At the PBE+U level, Ba4Hf3VO12 (space group P4/mmm) shows an E_f of -3.58 eV/atom.

At the DFT-PBE level, WSe3 (space group P-421m) (remark: without LO-TO splitting) shows a highest-frequency Γ mode without LO–TO splitting of 345 cm⁻¹.

According to DFT-PBEsol, cadmium mercury zinc sulfide (CdHgZnS3) (space group P3m1) (-1.2% biaxial strain parallel to (0001)) has a cell length a of 3.967 angstrom, a lattice constant c of 10.02 angstrom, a ρ of 5.767 g/cm³, an avg. NN distance r_NN of 2.415 angstrom, a smallest first-neighbour distance of cadmium of 2.493 angstrom and a first-shell Cd bond distance (max.) of 2.515 angstrom.

At the PET-OMAD-S (machine-learned potential) level, aluminum tantalate (space group I4_1/amd) shows a V/N of 10.6 Å³/atom. In the lab, AlTaO4 (C2/m) shows a volume of 11.73 Å³/atom (diffraction).

According to GFN1-xTB (tight binding), ordered PtS0.5Se1.5 (space group P2_1/m) (remark: doubtful: it relaxed to a cell whose proportions differ from the given one's by over 8%) has a V/N of 19.2 Å³/atom.

At the DFT-PBEsol level, ordered In0.5Al0.5P0.75Sb0.25 (space group Amm2) (chemically ordered, Ima2) shows an E_f of -0.25 eV/atom.

At the DFT (r2SCAN) level, manganese molybdenum phosphide (MnMoP2) (space group P-6m2) (external pressure of 3 GPa) shows a calculated energy band gap of 0.00 eV.

At the PET-OMat-S (machine-learned potential) level, HfTiGe2 (space group Pmmn) shows a V/N of 17.6 Å³/atom.